Simulation summary

1. UB2 (space group P6/mmm): r²SCAN, Reuss's bound at 300 K Reuss bulk modulus K_R at 300 K (r2SCAN) 188.6 GPa [expt.: bulk modulus 216 GPa]
2. L12 Ni3Ge: r²SCAN, Reuss's bound at 300 K Reuss bulk modulus K_R at 300 K (r2SCAN) 203.2 GPa
3. Rb3KLi2Fe2F12 (space group Pn-3m): r²SCAN, Reuss's bound at 300 K Reuss bulk modulus K_R at 300 K (r2SCAN) 41.4 GPa
4. CsMgF3 (space group Pm-3m): r²SCAN, Reuss's bound at 300 K Reuss bulk modulus K_R at 300 K (r2SCAN) 66.1 GPa
5. PdPo (space group P63/mmc): r²SCAN, Reuss's bound at 300 K Reuss bulk modulus K_R at 300 K (r2SCAN) 90.6 GPa
6. MgTi(BO3)2 (space group R-3): r²SCAN, Reuss's bound at 300 K Reuss bulk modulus K_R at 300 K (r2SCAN) 143.7 GPa
7. AlRhO3 (space group C2/m): r²SCAN, Reuss's bound at 300 K Reuss bulk modulus K_R at 300 K (r2SCAN) 193.3 GPa
8. Ba4Re6O19 (space group I23): r²SCAN, Reuss's bound at 300 K Reuss bulk modulus K_R at 300 K (r2SCAN) 131.9 GPa
9. CaPtO3 (space group R-3): r²SCAN, Reuss's bound at 300 K Reuss bulk modulus K_R at 300 K (r2SCAN) 142.1 GPa
10. FeCoB2 (space group I-4m2): r²SCAN, Reuss's bound at 300 K Reuss bulk modulus K_R at 300 K (r2SCAN) 263.9 GPa
11. HfZrNbAl (space group Amm2): r²SCAN, Reuss's bound at 300 K Reuss bulk modulus K_R at 300 K (r2SCAN) 118.5 GPa
12. Ti3MnB8 (space group P6/mmm): r²SCAN, Reuss's bound at 300 K Reuss bulk modulus K_R at 300 K (r2SCAN) 231.6 GPa
13. YNbN2 (space group P63/mmc): r²SCAN, Reuss's bound at 300 K Reuss bulk modulus K_R at 300 K (r2SCAN) 238.1 GPa
14. Ti3B4N (space group R-3m): r²SCAN, Reuss's bound at 300 K Reuss bulk modulus K_R at 300 K (r2SCAN) 253.8 GPa
15. BeSiP2 (space group I-42d): r²SCAN, Reuss's bound at 300 K Reuss bulk modulus K_R at 300 K (r2SCAN) 96.8 GPa
16. AlNbO3 (space group C2/m): r²SCAN, Reuss's bound at 300 K Reuss bulk modulus K_R at 300 K (r2SCAN) 197.0 GPa
17. Fe2Ni (space group Cmcm): r²SCAN, Reuss's bound at 300 K Reuss bulk modulus K_R at 300 K (r2SCAN) 175.6 GPa [expt.: Fe2Ni (alloy, Fm-3m): bulk modulus 101.6 GPa (298 K, adiabatic)]
18. Dy8CP6 (space group Fm-3m): r²SCAN, Reuss's bound at 300 K Reuss bulk modulus K_R at 300 K (r2SCAN) 84.4 GPa
19. CoO2 (space group Pnma): r²SCAN, Reuss's bound at 300 K Reuss bulk modulus K_R at 300 K (r2SCAN) 123.2 GPa
20. YRh(BO3)2 (space group R-3): r²SCAN, Reuss's bound at 300 K Reuss bulk modulus K_R at 300 K (r2SCAN) 168.8 GPa
21. rock-salt MgO: r²SCAN, Reuss's bound at 300 K Reuss bulk modulus K_R at 300 K (r2SCAN) 157.8 GPa [expt.: bulk modulus 163 GPa (periclase)]
22. Sr6Mg23Cd (space group Fm-3m): r²SCAN, Reuss's bound at 300 K Reuss bulk modulus K_R at 300 K (r2SCAN) 28.6 GPa
23. AlMoO4 (space group C2/m): r²SCAN, Reuss's bound at 300 K Reuss bulk modulus K_R at 300 K (r2SCAN) 246.1 GPa
24. Zr2NbAl (space group Cmcm): r²SCAN, Reuss's bound at 300 K Reuss bulk modulus K_R at 300 K (r2SCAN) 114.2 GPa
25. fluorite-type CoSi2: r²SCAN, Reuss's bound at 300 K Reuss bulk modulus K_R at 300 K (r2SCAN) 188.9 GPa [expt.: CoSi2 (Fm-3m): bulk modulus 158 GPa (298 K, 660 Å film on Si(100), from fitted C11 and C12, Brillouin scattering)]
26. zircon-type YAsO4: r²SCAN, Reuss's bound at 300 K Reuss bulk modulus K_R at 300 K (r2SCAN) 131.5 GPa [expt.: bulk modulus 142 GPa (zircon, powder, 300 K, high-pressure XRD)]
27. DyMg3 (space group Fm-3m): r²SCAN, Reuss's bound at 300 K Reuss bulk modulus K_R at 300 K (r2SCAN) 40.7 GPa
28. LiTi2N3 (space group Cmcm): r²SCAN, Reuss's bound at 300 K Reuss bulk modulus K_R at 300 K (r2SCAN) 131.0 GPa
29. AlTaO4 (space group I41md): r²SCAN, Reuss's bound at 300 K Reuss bulk modulus K_R at 300 K (r2SCAN) 227.9 GPa
30. ScVCrGa (space group F-43m): r²SCAN, Reuss's bound at 300 K Reuss bulk modulus K_R at 300 K (r2SCAN) 85.5 GPa
31. SrCaZr2O6 (space group Pmc21): r²SCAN, Reuss's bound at 300 K Reuss bulk modulus K_R at 300 K (r2SCAN) 154.2 GPa
32. Sc3Al5O12 (space group Ia-3d): r²SCAN, Reuss's bound at 300 K Reuss bulk modulus K_R at 300 K (r2SCAN) 185.1 GPa